Calculated properties

In experiments on Hf5Rh2In4 (Pbam), the volume is 19.88 Å³/atom (diffraction). Within r2SCAN, orthorhombic Hf5Rh2In4 [Pbam, #55] is found to have a mean atomic volume of 20.1 Å³ per atom. Within r²SCAN+rVV10, tetragonal Cs2PbBr2Cl4 [I4/mmm, #139] is found to have a mean atomic volume of 32.5 Å³ per atom. Within r2SCAN, monoclinic FePd8Au2 [C2/m, #12] is found to have a mean atomic volume of 15.2 Å³ per atom. Within r2SCAN, tetragonal SrPdAuGa2 [P4/nmm, #129] is found to have a mean atomic volume of 20.7 Å³ per atom. Within r2SCAN, La2Cu3Ge5 [Ibam] is found to have a mean atomic volume of 18.8 Å³ per atom. triclinic La2CuNiO6 [P-1, #2] was studied in r²SCAN+U, where its mean atomic volume equals 11.4 Å³ per atom. In experiments on Cu (Fm-3m), the volume is 11.49 Å³/atom (180 K, diffraction). Within r2SCAN, Cu [R-3m] is found to have a mean atomic volume of 11.4 Å³ per atom. triclinic C9H21CuIN3 [P-1, #2] was studied in r²SCAN+rVV10, where its mean atomic volume equals 9.1 Å³ per atom. monoclinic Nb4Cr2Ga3C3 [C2/c, #15] was studied in r2SCAN, where its mean atomic volume equals 13.6 Å³ per atom. tetragonal Y3Pt12Ga [P4/mmm, #123] was studied in r2SCAN, where its mean atomic volume equals 16.6 Å³ per atom. Ba3MgO [Pm-3m] was studied in r²SCAN+rVV10, where its mean atomic volume equals 34.5 Å³ per atom. Pd12CuAg3 [P4/mmm] was studied in r2SCAN, where its mean atomic volume equals 15.1 Å³ per atom. Within r2SCAN, hexagonal SrPtZn [P-6m2, #187] is found to have a mean atomic volume of 23.6 Å³ per atom. Within r2SCAN, orthorhombic La2MnScS5 [Cmc21, #36] is found to have a mean atomic volume of 21.7 Å³ per atom. Within r2SCAN, Y2Ta4Co3C3 [C2/c] is found to have a mean atomic volume of 14.5 Å³ per atom. tetragonal In5Sn4Bi [P4/mmm, #123] was studied in r2SCAN, where its mean atomic volume equals 27.3 Å³ per atom. triclinic Ce4Pu3O12 [P-1, #2] was studied in r²SCAN+U, where its mean atomic volume equals 15.5 Å³ per atom. cubic HfTiRuIr [F-43m, #216] was studied in r2SCAN, where its mean atomic volume equals 15.9 Å³ per atom. Within r²SCAN+rVV10, CaPb2US6 [P21/c] is found to have a mean atomic volume of 25.2 Å³ per atom. orthorhombic Pd5PtSb2 [Pbam, #55] was studied in r2SCAN, where its mean atomic volume equals 16.3 Å³ per atom. Within r2SCAN, tetragonal Ir2AuGa2 [P4/mbm, #127] is found to have a mean atomic volume of 15.3 Å³ per atom. Within r2SCAN, orthorhombic Mn3Pt5 [Cmmm, #65] is found to have a mean atomic volume of 14.8 Å³ per atom. monoclinic C13H12Cl2O5 [P21, #4] was studied in r²SCAN+rVV10, where its mean atomic volume equals 9.8 Å³ per atom. Sn6SbAs2Te3 [C2/m] was studied in r²SCAN+rVV10, where its mean atomic volume equals 28.0 Å³ per atom.